Simulation summary

ScIn₂AlN₄ [Cmmm, no. 65], uniaxially strained by -1% along [001]
functional: DFT (r2SCAN)
average volume per atom: 11.3 Å^3/atom

Na₂YbCl₄ [I4/mmm, no. 139]
functional: PET-OMat-S (machine-learned potential)
average volume per atom: 28.8 Å^3/atom

AsFCl₂ [Cm, no. 8], at a pressure of 6 GPa
functional: SevenNet-0+D3(BJ) (machine-learned potential)
remark: doubtful: it relaxed to a cell whose proportions differ from the given one's by over 8%
average volume per atom: 18.4 Å^3/atom

NaZnAs [P4/nmm, no. 129]
functional: DFT (PBEsol)
average volume per atom: 19.9 Å^3/atom

Ti₂Se₃ [R3̄c, no. 167]
functional: DFT (LDA)
average volume per atom: 19.3 Å^3/atom

CuBS2 [I-42d]
functional: DFT (LDA)
average volume per atom: 13.5 Å^3/atom

In4P3As [P3m1]
functional: DFT (r2SCAN)
average volume per atom: 26.4 Å^3/atom

WMoRu [P4/nmm, no. 129]
functional: HSE12s
average volume per atom: 15.1 Å^3/atom

CS₁₄ [R3̄m, no. 166], at a pressure of 1.5 GPa
functional: r2SCAN+D4
average volume per atom: 23.2 Å^3/atom
measured: CS14 (R-3m) at ambient pressure: volume = 25.30 Å³/atom (diffraction)

Ti3S [Cmcm]
functional: DFT (r2SCAN)
average volume per atom: 15.0 Å^3/atom

chalcopyrite CuBSe₂, (001) biaxial strain, ε = +1%
functional: DFT (r2SCAN)
average volume per atom: 17.0 Å^3/atom

MnPb2 [I4/mcm]
functional: DFT (LDA)
remark: not the ground state
average volume per atom: 21.6 Å^3/atom

CsNaMg₂As₂ [P4mm, no. 99]
functional: r2SCAN+D4
average volume per atom: 28.9 Å^3/atom

BaPt₂In₂ [I4/mmm, no. 139], at a pressure of 3 GPa
functional: DFT (r2SCAN)
average volume per atom: 23.5 Å^3/atom

InB3Sb2As2 [Amm2]
functional: AM05
average volume per atom: 19.6 Å^3/atom

CaAg4Sb2 [R-3m]
functional: MACE-MPA-0 (machine-learned potential)
average volume per atom: 22.8 Å^3/atom